First-principles data

| Compound | Space group | Case | Functional | Remark | Result | experiment |
|---|---|---|---|---|---|---|
| D022 tantalum trialuminide | - | - | GGA-PBE | - | θ_D^el 508.8 K | - |
| ordered Hf0.25Zr0.75C | Pm-3m | +1% uniaxial strain along [111] | GGA-PBEsol | - | near-Fermi-level density of states (DOS, window half-width ≈ 0.2 eV) 0.133 states/eV per atom; ΔE vs. the undeformed cell 1.406 meV/atom; longitudinal stress in uniaxial tension (+) or compression (−) 3.951 GPa | - |
| W2MoVS8 | Pmm2 | - | LDA | - | near-Fermi-level density of states (DOS, window half-width ≈ 0.4 eV) 0.244 states/eV per atom | - |
| cubic perovskite calcium titanate | - | - | SevenNet-l3i5 (machine-learned potential) | - | lowest Γ-point phonon frequency excluding acoustic modes (imaginary reported as negative) -142.4 cm-1 | - |
| Sc2GaAlO6 | R3 | - | LDA | doubtful | direction-averaged hole mass m_h (harmonic mean) 1.118 m_0 | - |
| ZrAg5Sn2 | Pmm2 | -1% biaxial strain in the (100) plane | r²SCAN | - | lattice parameter a 4.749 Å; b lattice parameter 5.872 Å; unit-cell parameter c 5.574 Å; D_calc 9.273 g/cm³; ⟨d_NN⟩ 2.917 Å; d_min(Sn–first shell) 2.931 Å | - |
| barium aluminum niobate | P4/mmm | - | GGA-PBEsol | - | V/N 12.8 Å³ per atom | - |
| MnFeCo2Ni4 | Pmm2 | +2.25% biaxial strain in the (001) plane | GGA-PBE | - | net magnetic moment μ 1.42 Bohr magnetons per atom | - |
| orthorhombic zinc germanium nitride | - | - | PBE+U | - | calculated band gap 1.94 eV | band gap = 3.2 eV (powder, diffuse reflectance at room temperature) |
| LaOs3Sn2 | P6/mmm | - | PET-OMat-S (machine-learned potential) | without LO-TO splitting | highest phonon wavenumber at q = 0 (without LO–TO splitting) 240 cm-1 | - |
| Li2TiTeO6 | Pmm2 | - | GGA-PBE | - | ΔE_f -1.82 eV per atom | - |
| NbMoS4 | P-6m2 | +0.75% uniaxial strain along [11-20] | PBE+D2 | - | near-Fermi-level density of states (DOS, window half-width ≈ 0.2 eV) 0.432 states/eV per atom | - |
| ordered Mg0.5Zn0.5Se | R3m | - | GGA-PBEsol | - | bulk elastic modulus 55 GPa | - |
| ordered Ba0.5Sr0.5HfO3 | P4/mmm | +2% uniaxial strain along [001], other dimensions held | SevenNet-l3i5 (machine-learned potential) | - | ΔE vs. the undeformed cell 5.436 meV/atom; longitudinal stress in uniaxial tension (+) or compression (−) 5.786 GPa | - |
| W2Si3C5 | I-4m2 | -2% biaxial strain in the (001) plane | GGA-PBEsol | - | calculated band gap 0.00 eV | - |
| fcc titanium | - | - | GFN1-xTB (tight binding) | - | longitudinal sound velocity v_l (polycrystalline) 7.333 km/s; polycrystalline transverse sound velocity 3.745 km/s; θ_D^el 473.5 K | Ti (P63/mmc): longitudinal speed of sound = 6100 m/s, or 6.1 km/s (typical value), transverse speed of sound = 3125 m/s (298 K), Debye temperature = 420 K (low-temperature value) |